Simulation summary

Pb16AuTi15O48 in I4mm | r2SCAN (remark: the magnetic order is undecided) | largest atomic moment 0.50 μB | magnetisation 0.01 T | lead of parallel spins over the best other order 0.0 meV per magnetic atom
β-HgS | r²SCAN+rVV10 | density 7.54 g/cm³ | cohesive energy 2.09 eV/atom | states at Fermi level 0.004 per eV per atom [experiment: density = 7.73 g/cm³ (cubic, black, 293 K), cohesive energy = 95 kcal/mol (four-coordinate structure)]
ordered Hg0.75Cd0.25Se in Pmn21, beryllium interstitial (Be(i)) | the study of a defect (r²SCAN, against HSE06's band edges) | defect's formation energy in mid-gap, under the growth that favours it 0.22 eV | interstitial's formation energy in mid-gap, from its element -1.13 eV
ordered inverse spinel Zn2TiO4 | r2SCAN | bulk modulus 179 GPa [experiment: Zn2TiO4 (alloy, Fd-3m): bulk modulus = 162 GPa (synchrotron XRD in a diamond-anvil cell)]
Ga2Se5 in C2/m | r²SCAN+D4 | shear modulus 15 GPa | Young's modulus 36 GPa
AcGaO3 in Pm-3m | HSE06 | theoretical least direct gap 5.13 eV | theoretical band gap with spin-orbit coupling 4.97 eV | density 9.40 g/cm³ | energy above competing phases -5 meV/atom
Ta2W3 in P4/nmm, (001) face | r2SCAN | work function 4.1 eV
Pd5Al3 in Pbam | r2SCAN | density 8.91 g/cm³ | energy above competing phases 0 meV/atom | cohesive energy 4.76 eV/atom | states at Fermi level 0.35 per eV per atom [experiment: density = 9.073 g/cm³ (X-ray)]
ordered Ga0.5Al1.5O3 in R-3, helium interstitial (He(i)) | r2SCAN | binding energy of one added He atom -2.04 eV | volume that one added He atom takes up 3.1 Å³ | change of the cell's net moment with one He atom added 0.00 μB
Ti2Se in Pnnm, (100) surface | the study of adsorption in BEEF-vdW (on RPBE's structures) | spread of the adsorption energy of H over BEEF-vdW's ensemble 0.08 eV
Cs2CuNbS4 in Fddd, neutral sulfur vacancy (VS) | r2SCAN | change of the net moment by a vacancy 0.00 μB
Bi3InS6 in R3m | r²SCAN+rVV10 | bulk modulus 36 GPa
Hf2TcPd in Fm-3m, (331) face | r²SCAN+rVV10 | work function 4.1 eV
BaIn2Te4 in I422 | r²SCAN+rVV10 | formation energy -0.9 eV per atom
Ti2Si3 in Fmmm | PBEsol | formation energy -0.6 eV per atom
SrCo7B16O32 in C2 | r²SCAN+U | net magnetic moment 0.1 μB per atom
Ni17O4(AsO6)2(AsO4)4 in P2/m | r²SCAN+U | net magnetic moment 0.0 μB per atom
petedunnite (CaZnSi2O6) in C2/c | G0W0@r²SCAN (with r²SCAN's spin-orbit coupling added) | theoretical least direct gap by G0W0 with spin-orbit coupling 7.57 eV | theoretical excess of the least direct gap over the band gap by G0W0 with spin-orbit coupling 0.23 eV
beta-Tl3VO4 in Imm2, (010) face | r2SCAN (remark: on (010), nearest to O and Tl) | barrier to splitting gaseous H2 in r2SCAN 0.77 eV | transition-state energy for splitting H2 in r2SCAN 0.77 eV | energy of H2's fragments side by side in r2SCAN 0.74 eV
Ti11IrB24 in R-3m, (12-32) face | r2SCAN | surface energy 3.0 J/m²
BaLaTi2O6 in P4/mmm | r2SCAN | volume 12 Å³ per atom
MgZnSi2As4 in I-4, boron dopant on a silicon site (BSi) | the study of a defect (r²SCAN, against HSE06's band edges) | dopant's formation energy in mid-gap 0.95 eV
cubic Na3SbSe4 in I-43m | HSE06 | theoretical least direct gap 1.93 eV
Bi4GeSe7 in P-3m1, (0001) face | r²SCAN+D4 | surface energy 0.1 J/m²
ZnInGaO4 in R3m, manganese dopant on a gallium site (MnGa) | r²SCAN, against HSE06's band edges | defect's donor level, below the conduction-band bottom 1.97 eV | defect's deepest level, from the nearer band edge 1.04 eV | peak of the defect's emission 0.99 eV | defect's classical barrier to capture 0.25 eV
Ba5Sb3 in P63/mcm | r2SCAN | theoretical least direct gap 0.44 eV
MnCo2Ga4 in P4/mmm, (201) face | r2SCAN | surface energy 1.6 J/m²
CuC4H4O4·H2O in Pmn21 | r²SCAN+U+rVV10 | volume 9 Å³ per atom
Li2CaGeO4 in I-42m | r2SCAN | volume 11 Å³ per atom [experiment: volume = 10.89 Å³/atom (diffraction)]
SrNdCuS3 in Pnma | r2SCAN (remark: 4f moments left out) | net magnetic moment 0.0 μB per atom
HgBiAs in R3m, spin polarisation off | r²SCAN+rVV10 | volume 29 Å³ per atom
BaZnO2 in P3121 | r²SCAN+rVV10 | volume 17 Å³ per atom [experiment: volume = 17.00 Å³/atom (diffraction)]